{"compound": "ZrTi3N4", "space_group": "No. 166", "system": "+1.5% biaxial strain in the (0001) plane", "method": "PET-OMat-S (machine-learned potential)", "energy relative to the unstrained cell [meV/atom]": 6.038, "mean in-plane stress, positive in tension [GPa]": 6.284}
{"compound": "Cd3SeTe2", "space_group": "No. 44", "system": "+3.6% shear strain between [010] and [100]", "method": "LDA", "theoretical smallest direct gap [eV]": 0.504}
{"compound": "B20 RuSi", "system": "+1.5% biaxial strain in the (001) plane", "method": "PBE0", "remark": "doubtful: the step to a band edge, which was taken from another method's bands, may not hold here", "theoretical band gap [eV]": 1.34, "measured": "unstrained RuSi (P213): band gap 0.26 eV (electrical transport)"}
{"compound": "rhombohedral BaTiO3", "space_group": "R3m", "system": "-1.5% uniaxial strain along [0001]", "method": "rigid-ion Morse (force field)", "remark": "doubtful", "volume [Å³ per atom]": 12.7, "measured": "unstrained BaTiO3 (R3m): volume 12.85 Å³/atom (diffraction)"}
{"compound": "Ti5Nb2C3N4", "space_group": "No. 160", "system": "at 8 GPa", "method": "GGA-PBE", "change in volume [%]": -2.737}
{"compound": "GeSiC2", "space_group": "P-4m2", "system": "-2.25% biaxial strain in the (001) plane, other dimensions held", "method": "GGA-PBE", "hole mass (harmonic mean over directions) [m_e]": 0.418, "energy relative to the unstrained cell [meV/atom]": 17.38, "mean in-plane stress, positive in tension [GPa]": -11.43}
{"compound": "CaIr2As2", "space_group": "I4/mmm", "method": "PET-OMat-S (machine-learned potential)", "formation energy [eV per atom]": -0.55}
{"compound": "wurtzite ZnTe", "space_group": "P63mc", "method": "PET-OMat-S (machine-learned potential)", "elastic constant C44 [GPa]": 17.46}
{"compound": "HfNb3CN3", "space_group": "No. 38", "method": "r²SCAN", "formation energy [eV per atom]": -1.25}
{"compound": "Al3PAs2", "space_group": "No. 156", "system": "+0.5% biaxial strain in the (0001) plane", "method": "GGA-PBEsol", "remark": "without LO-TO splitting", "highest zone-center phonon [cm⁻¹]": 424}
{"compound": "Ru4Ge3Si", "space_group": "No. 146", "system": "-0.75% biaxial strain in the (0001) plane", "method": "r²SCAN", "energy relative to the unstrained cell [meV/atom]": 2.186, "mean in-plane stress, positive in tension [GPa]": -3.185}
{"compound": "ScCu2InO4", "space_group": "P-3m1", "system": "-1% biaxial strain in the (0001) plane", "method": "GGA-PBEsol", "volume [Å³ per atom]": 12.9}
{"compound": "Mg2HfZrSi2", "space_group": "No. 164", "method": "GGA-PBEsol", "density of states within about 0.2 eV of the Fermi level [states/eV per atom]": 0.659}
{"compound": "MoPdGe", "space_group": "P4/nmm", "method": "MACE-MPA-0 (machine-learned potential)", "volume [Å³ per atom]": 15.8}
{"compound": "Sn2GeTe3", "space_group": "No. 164", "system": "+1% uniaxial strain along [0001]", "method": "r²SCAN", "remark": "doubtful", "energy relative to the unstrained cell [meV/atom]": 0.408}
{"compound": "Cs5Sr2As3", "space_group": "I4/mmm", "system": "+1.5% biaxial strain in the (100) plane, other dimensions held", "method": "WC", "energy relative to the unstrained cell [meV/atom]": 2.519, "mean in-plane stress, positive in tension [GPa]": 0.647}